Simulation summary

Formula & Space group & System & Method & Remark & Result & observed \\
\hline
Sn$_4$AsF$_4$Cl & Cm & - & HSE06@PBE & - & calculated band gap 0.95 eV & - \\
InSb$_3$S$_6$ & R3m & - & PBE+D3(BJ) & - & formation energy -0.42 eV/atom & - \\
ordered Al$_{0.75}$Ga$_{0.25}$As & P$\bar{4}$3m & +1.5% isotropic strain within the (111) plane & GFN1-xTB (tight binding) & - & energy relative to the unstrained cell 3.786 meV/atom; mean in-plane stress, positive in tension 1.758 GPa & - \\
rock-salt ZnO & Fm$\bar{3}$m & - & DFT-LDA & - & energy relative to the wurtzite structure 113.0 meV/atom & - \\
NiCoSi & F$\bar{4}$3m & - & GGA-PBEsol & - & formation energy -0.05 eV/atom & - \\
WNbS$_3$Se & P3m1 & - & MACE-MPA-0 (machine-learned potential) & doubtful: it includes the strain energy of another functional's geometry & formation energy -0.82 eV/atom & - \\
CdHg5S6 & Pm & - & PBE+D3(BJ) & - & volume 26.0 Å³/atom & - \\
AlGaPSb & R3m & at the lattice parameters of GaAlAsSb & PW91 & doubtful & density of states within about 0.2 eV of the Fermi level 0.042 states/eV per atom & - \\
WMoS2Se2 & P-6m2 & +1% biaxial strain in the (0001) plane & r2SCAN+D3(BJ) & - & calculated smallest direct gap 0.538 eV & WMoS2Se2 (alloy, P63/mmc): optical gap 1.74 eV (nanostructure, UV-Vis absorbance) \\
Cu$_2$Ru$_4$Ta$_3$Ti$_3$ & P$\bar{3}$m1 & - & GGA-PBE & doubtful: the average over energy may be far from the value at the Fermi level itself, and can even change the other way & density of states within about 0.4 eV of the Fermi level 0.621 states/eV per atom & - \\
Ge$_2$ZrSnO$_6$ & R3m & - & GGA-PBEsol & - & density 5.363 g/cm³; mean distance to the nearest neighbour 2.001 Å; lattice constant a 5.750 Å; lattice constant c 14.64 Å; mean distance from the Ge site to its 3 nearest neighbours 1.997 Å & - \\
FeVSi2 & P21 & - & MACE-MPA-0 (machine-learned potential) & without LO-TO splitting & highest zone-center phonon 436 cm-1 & - \\
cinnabar-phase CdTe & - & -1.5% isotropic strain within the (0001) plane & Stillinger-Weber (force field) & - & volume 32.0 Å³/atom & unstrained CdTe (F-43m): volume 34.01 Å³/atom (diffraction) \\
Hf$_3$Si$_3$N$_8$ & C2 & at a pressure of 20 GPa & GGA-PBEsol & - & volume 10.3 Å³/atom & - \\
2H-InAs & - & -3% isotropic strain within the (0001) plane & GGA-PBE & without LO-TO splitting & highest zone-center phonon 216 cm-1 & InAs (P63mc): highest zone-centre phonon 217.2 cm⁻¹ (nanostructure, 78 K, Raman scattering) \\
TaY$_3$O$_7$ & Cmcm & -2% isotropic strain within the (001) plane & GGA-PBE & - & longest distance from Y to its first shell of neighbours 2.559 Å; strain normal to the (001) plane 1.473 % & - \\
MoTiN$_2$ & P$\bar{6}$m2 & - & PET-MAD-S 1.6 (machine-learned potential) & - & lowest optical phonon at the zone centre (negative if imaginary) 125.5 cm⁻¹ & - \\
cubic perovskite TiCaO$_3$ & - & at a pressure of 8 GPa & GGA-PBEsol & - & volume 10.9 Å³/atom & TiCaO3 (Pnma) at ambient pressure: volume 11.18 Å³/atom (298 K, diffraction) \\
MgKSb & P4/nmm & - & HSE06 hybrid DFT & - & calculated band gap 1.97 eV & - \\
GaInSc$_2$O$_6$ & R32 & R32-ordered, unlike-pair fraction 100% & DFT-LDA & doubtful: it includes the strain energy of another functional's geometry & formation energy -2.89 eV/atom & - \\
HgCd$_2$SeTe$_2$ & P3m1 & +0.75% isotropic strain within the (0001) plane & r2SCAN meta-GGA & - & lattice constant a 4.596 Å; lattice constant c 11.03 Å; density 6.254 g/cm³; mean distance to the nearest neighbour 2.757 Å; shortest distance from Te to its first shell of neighbours 2.825 Å; longest distance from Te to its first shell of neighbours 2.844 Å & - \\
KCdSb & P4/nmm & +2% biaxial strain in the (001) plane & PET-OMat-S (machine-learned potential) & - & lowest optical phonon at the zone centre (negative if imaginary) 42.85 cm⁻¹ & - \\
PtTiS$_2$Se$_2$ & P$\bar{3}$m1 & - & rev-vdW-DF2 & - & lattice constant a 3.584 Å; lattice constant c 10.96 Å; density 6.332 g/cm³; mean distance to the nearest neighbour 2.486 Å & - \\
CuGdLaO$_4$ & I4mm & +0.75% isotropic strain within the (001) plane & MACE-MPA-0 (machine-learned potential) & - & energy relative to the unstrained cell 1.545 meV/atom; mean in-plane stress, positive in tension 2.380 GPa & - \\
AlInO$_3$ & P6$_3$/mmc & +2% (10$\bar{1}$0) biaxial strain, out-of-plane dimension fixed & GGA-PBE & - & energy relative to the unstrained cell 11.10 meV/atom; mean in-plane stress, positive in tension 7.568 GPa & - \\
Sc$_2$Sb$_2$SeTe$_5$ & Pm & - & GGA-PBE & - & mean distance from the Sc site to its 6 nearest neighbours 2.916 Å & - \\
VLiF$_3$ & R$\bar{3}$ & -1.5% isotropic strain within the (0001) plane & GGA-PBEsol & - & lattice constant a 4.749 Å; lattice constant c 15.26 Å; density 3.838 g/cm³; mean distance to the nearest neighbour 1.924 Å; shortest distance from Li to its first shell of neighbours 1.892 Å; longest distance from Li to its first shell of neighbours 2.107 Å & - \\
ordered Ge$_{0.125}$Si$_{0.875}$C & R3m & - & GGA-PBEsol & - & density 3.598 g/cm³; mean distance to the nearest neighbour 1.891 Å; lattice constant a 3.099 Å; lattice constant c 60.81 Å; mean distance from the Ge site to its 4 nearest neighbours 1.940 Å & - \\
γ-Si$_3$N$_4$ & Fd$\bar{3}$m & -1.6% isotropic strain within the (001) plane & GGA-PBEsol & doubtful & energy relative to the unstrained cell 8.261 meV/atom & - \\
ordered Ga$_{0.5}$Al$_{0.5}$Sb & R3m & - & GGA-PBEsol & - & lattice constant a 4.343 Å; lattice constant c 21.27 Å; density 4.877 g/cm³; mean distance to the nearest neighbour 2.655 Å; shortest distance from Al to its first shell of neighbours 2.662 Å; longest distance from Al to its first shell of neighbours 2.672 Å & - \\
WVC$_2$ & P$\bar{6}$m2 & +4.5% shear, axes [1$\bar{1}$00] and [0001] & GGA-PBEsol & - & mean distance to the nearest neighbour 2.036 Å; shortest distance from V to its first shell of neighbours 2.036 Å; longest distance from V to its first shell of neighbours 2.081 Å & - \\
GeSi$_2$N$_4$ & P2$_1$/m & +0.8% isotropic strain within the (001) plane & GGA-PBE & - & longest distance from Ge to its first shell of neighbours 1.879 Å; strain normal to the (001) plane -0.597 % & - \\